SrZrO3 in Pm-3m, on the lattice of SrTiO3; GGA-PBEsol; electron effective mass 0.42 m_e
cubic LaAlO3 in Pm-3m, -3% uniaxial strain along [001], other dimensions held; PBE+D3; energy relative to the unstrained cell 11.74 meV/atom; uniaxial stress, positive in tension -12.07 GPa
ZrTiH2 in Pm, +0.75% biaxial strain in the (001) plane; PET-MAD-S 1.6 (machine-learned potential); energy relative to the unstrained cell 0.805 meV/atom; mean in-plane stress, positive in tension 1.489 GPa
potassium iron nickel fluoride (K3Fe2NiF9) in P4/mmm; r²SCAN; magnetic moment 0.41 μB/atom
wurtzite InN in P63mc, +0.75% biaxial strain in the (0001) plane; GGA-PBE; volume 16.2 Å³/atom [experiment: unstrained InN (P63mc): volume 15.39 Å³/atom (diffraction)]
bismuth antimonide (Bi3Sb5) in R3m; LDA; elastic constant C44 25.51 GPa; Poisson's ratio (Hill average) 0.283; longitudinal speed of sound in a polycrystal 3.074 km/s; transverse speed of sound in a polycrystal 1.692 km/s; elastic Debye temperature 178.1 K
Pb4Mg4S7Se in Cm, -0.5% biaxial strain in the (100) plane; GGA-PBEsol; electron effective mass 0.67 m_e
SnSiO4 in P2, -1.5% uniaxial strain along [010]; GGA-PBE; calculated smallest direct gap 2.200 eV
platinum palladium nickel silicide (Pt3Pd2Ni3Si4) in Pm, +0.5% uniaxial strain along [001]; MACE-MPA-0 (machine-learned potential); energy relative to the unstrained cell 0.153 meV/atom; uniaxial stress, positive in tension 0.748 GPa
ordered HgS0.4Se0.2Te0.4 in I4mm; GGA-PBE; formation energy 0.04 eV/atom
Cu2InGaO4 in P-6m2; GGA-PBE; electron effective mass 0.47 m_e
FeSe in P63/mmc; GGA-PBEsol; magnetic moment 0.93 μB/atom
Mg4MnN4 in P-43m; r²SCAN (remark: doubtful); largest spin moment on one atom 3.288 μB
Al2AsSb in R3m, +2% uniaxial strain along [11-20]; r²SCAN; calculated smallest direct gap 0.738 eV
Fe-Co-Pt-Ni compound Fe2Co3Pt7Ni2 in P4mm; GGA-PBEsol; calculated band gap 0.00 eV
Zn4SnSiO8 in I-4; PET-OMat-S (machine-learned potential) (remark: without LO-TO splitting); highest zone-center phonon 823 cm-1